orthorhombic CaBi2Ta2O9
functional: HSE06
calculated minimum direct band gap: 4.22 eV
density: 8.46 g/cc
E_compound − E_competing phases: -19 meV per atom

monoclinic Nd2O2(O2) [C2/m]
functional: HSE06
remark: 4f levels left out
calculated minimum direct band gap: 5.49 eV

AgPtO2 [P2/m]
functional: r2SCANh
calculated minimum direct band gap: 1.74 eV
density: 10.32 g/cc
E_compound − E_competing phases: -4 meV per atom

AgInS2 [Pna21]
functional: HSE06
calculated minimum direct band gap: 1.61 eV
calculated band gap with SOC: 1.60 eV
lab value: band gap = 1.96 eV (orthorhombic, single crystal), band gap = 1.94 eV (powder, diffuse reflectance)

orthorhombic SrLaGa3O7 [Cmm2]
functional: HSE06
calculated minimum direct band gap: 5.02 eV
calculated band gap with SOC: 5.01 eV

monoclinic AgMgInSe3 [Cm]
functional: HSE06
calculated minimum direct band gap: 1.25 eV
calculated band gap with SOC: 1.21 eV

cubic CuBC4N4 [P-43m]
functional: HSE06
calculated minimum direct band gap: 5.00 eV

Lu2CdS4 [Fd-3m]
functional: HSE06
calculated minimum direct band gap: 2.15 eV
calculated band gap with SOC: 2.10 eV
lab value: band gap = 2.5 eV (powder, 300 K, optical)

rhombohedral CaAl2O(BO3)2 [R-3c]
functional: HSE06
calculated minimum direct band gap: 6.59 eV

Mg4As2S [I-42d]
functional: HSE06
calculated minimum direct band gap: 1.82 eV
calculated band gap with SOC: 1.75 eV
density: 3.53 g/cc
E_compound − E_competing phases: 145 meV per atom

orthorhombic SiSe [Cmc21]
functional: HSE06
calculated minimum direct band gap: 1.14 eV
calculated band gap with SOC: 1.01 eV

tetragonal Ag2BeSnTe4 [I-42m]
functional: HSE06
calculated minimum direct band gap: 0.31 eV

tetragonal MgBeSe2 [I-42d]
functional: HSE06
calculated minimum direct band gap: 3.65 eV

InSbSe [Pm]
functional: rev-vdW-DF2
calculated minimum direct band gap: 1.01 eV

monoclinic NaGaP [C2/m]
functional: HSE06
calculated minimum direct band gap: 1.23 eV

rhombohedral BaTiO3 [R3m]
functional: HSE06
calculated minimum direct band gap: 4.33 eV
calculated band gap with SOC: 3.95 eV
lab value: BaTiO3 (P4mm): band gap = 3.1 eV (bulk); BaTiO3 (tetragonal, P4mm): smallest direct gap = 3.13 eV (single crystal, 298 K, from k^2 extrapolation, optical absorption edge)

cubic Sr6SnO8 [Fm-3m]
functional: r2SCANh
calculated minimum direct band gap: 3.84 eV
density: 4.96 g/cc
E_compound − E_competing phases: 31 meV per atom

monoclinic ordered Na0.5Li0.5GaSi2O6 [C2]
functional: HSE06
calculated minimum direct band gap: 6.70 eV

monoclinic Gd(SH)S [P21/c]
functional: HSE06
calculated minimum direct band gap: 3.31 eV

rhombohedral ZnInAsTe [R3m]
functional: HSE06
calculated minimum direct band gap: 0.91 eV
density: 5.52 g/cc
E_compound − E_competing phases: 14 meV per atom

orthorhombic BaAg2SiTe4 [I222]
functional: HSE06
calculated minimum direct band gap: 0.38 eV

Ba3Ag2S4 [C2/c]
functional: HSE06
calculated minimum direct band gap: 2.93 eV
calculated band gap with SOC: 2.92 eV

Cd5SeS4 [Cmc21]
functional: HSE06+D3
calculated minimum direct band gap: 2.03 eV
calculated band gap with SOC: 2.00 eV
density: 5.08 g/cc
E_compound − E_competing phases: 3 meV per atom

orthorhombic Al4SnO7 [Pmn21]
functional: HSE06
calculated minimum direct band gap: 5.06 eV
calculated band gap with SOC: 4.66 eV
density: 3.41 g/cc
E_compound − E_competing phases: 94 meV per atom

La2ZnPdO6 [R-3]
functional: HSE06
calculated minimum direct band gap: 3.17 eV
calculated band gap with SOC: 3.18 eV
density: 7.37 g/cc
E_compound − E_competing phases: 14 meV per atom

chalcopyrite CuGaTe2
functional: HSE06+D3
calculated minimum direct band gap: 1.58 eV
density: 6.15 g/cc
E_compound − E_competing phases: -46 meV per atom
lab value: band gap = 1.23 eV (chalcopyrite), density = 5.99 g/cm³ (chalcopyrite)

BaFe12O19 [P63/mmc]
functional: r2SCAN+U
calculated minimum direct band gap: 2.19 eV

hexagonal Y9Ga5S21 [P63]
functional: HSE06
calculated minimum direct band gap: 2.40 eV
calculated band gap with SOC: 2.36 eV

Zn2SiO4 phase IV
functional: HSE06
calculated minimum direct band gap: 4.61 eV
density: 4.53 g/cc
E_compound − E_competing phases: 54 meV per atom
lab value: Zn2SiO4 (willemite, R-3): band gap = 5.4 eV, density = 3.9 g/cm³

orthorhombic ZnMo2Re2S8 [Imm2]
functional: r2SCAN+rVV10
calculated minimum direct band gap: 1.38 eV

monoclinic Cu2HgSnTe2Se2 [C2]
functional: HSE06
calculated minimum direct band gap: 0.34 eV
calculated band gap with SOC: 0.21 eV

tetragonal copper nitroprusside (CuFe(NO)(CN)5)
functional: HSE06
calculated minimum direct band gap: 3.93 eV